First-principles data

| crystal | symmetry | case | measured | functional | remark | result |
|---|---|---|---|---|---|---|
| magnesium metavanadate | C2/m, no. 12 | +1.6% (001) biaxial strain | - | DFT (PBEsol) | - | direction-averaged n(0) 2.013 |
| PtSnSe$_{4}$ | C2/m, no. 12 | - | - | r²SCAN+D3(BJ) | - | crystallographic density D$_{x}$ 7.223 g/cm³; average nearest-neighbour interatomic distance 2.551 angstrom; average distance from Sn to its 6 nearest neighbors 2.691 angstrom |
| Sr$_{3}$S$_{2}$Se | P$\bar{3}$m1, no. 164 | lattice fixed to that of Ba$_{3}$S$_{2}$Se | - | HSE06+BSE | - | RI at 589 nm (incl. excitons) 2.468 |
| ordered MgS$_{0.25}$Te$_{0.75}$ | Cm, no. 8 | +1% (001) biaxial strain | - | DFT (PBEsol) | without LO-TO splitting | maximum zone-center phonon frequency (no LO-TO splitting) 321 cm⁻¹ |
| barium hexafluorosilicate | Fm$\bar{3}$m, no. 225 | - | BaSiF6 (R-3m): volume = 13.08 Å³/atom (diffraction) | DFT (r2SCAN) | - | volume 19.6 Å^3/atom |
| CaCo$_{2}$BP | I4mm, no. 107 | - | - | DFT (r2SCAN) | - | cell length a 3.599 angstrom; unit-cell edge length c 10.37 angstrom; crystallographic density D$_{x}$ 4.937 g/cm³; average nearest-neighbour interatomic distance 2.218 angstrom |
| ordered Ge$_{0.5}$Si$_{0.5}$O$_{2}$ | Cmmm, no. 65 | - | - | DFT (PBEsol) | - | elastic-constant Debye temperature T$_{D}$ 904.6 K |
| SrPdGa | P$\bar{6}$m2, no. 187 | - | - | DFT (r2SCAN) | - | volume 24.6 Å^3/atom |
| BaAu$_{3}$Ga | I4mm, no. 107 | - | - | optB88-vdW | - | density of electronic states g(E) within roughly 0.2 eV on either side of the Fermi level 0.444 states/eV per atom |
| In$_{2}$Ga$_{3}$As$_{2}$Sb$_{3}$ | R3m, no. 160 | -0.5% (10$\bar{1}$0) biaxial strain | - | PET-OMAD-S (machine-learned potential) | - | energy difference ΔE with respect to the unstrained lattice 0.442 meV atom⁻¹; average in-plane stress (tensile positive) -0.485 GPa |
| WTi$_{3}$C$_{4}$ | Amm2, no. 38 | - | - | DFT (r2SCAN) | - | lowest q = 0 optical phonon frequency ν$_{opt}$ (minus sign if imaginary) 127.6 cm⁻¹ |
| Ca$_{2}$PtInN | P4/mmm, no. 123 | - | - | hybrid DFT (HSE06) | - | volume 19.7 Å^3/atom |
| ordered In$_{0.5}$Al$_{0.5}$N | R$\bar{3}$m, no. 166 | (11$\bar{2}$0) in-plane biaxial strain of +1.6%, no out-of-plane cell relaxation | In0.5Al0.5N (alloy, wurtzite, P63mc): optical gap = 2.56 eV (film, sputtered on sapphire, degenerate n-type 10^20-10^21 cm-3, Burstein-Moss shifted) | GLLB-SC | - | theoretical E$_{g}$ 2.79 eV |
| Hf2ZrIr6Pt3 | C2/m | +1.5% biaxial strain in the (001) plane, other dimensions held | - | PET-OMat-S (machine-learned potential) | - | lowest q = 0 optical phonon frequency ν$_{opt}$ (minus sign if imaginary) 79.44 cm⁻¹ |
| thortveitite-type indium germanate | C2/m, no. 12 | - | - | DFT (LDA) | - | formation energy -1.94 eV atom⁻¹ |
| Ga$_{2}$Al$_{2}$TeSe$_{5}$ | P1, no. 1 | - | - | DFT (r2SCAN) | - | formation energy -0.79 eV atom⁻¹ |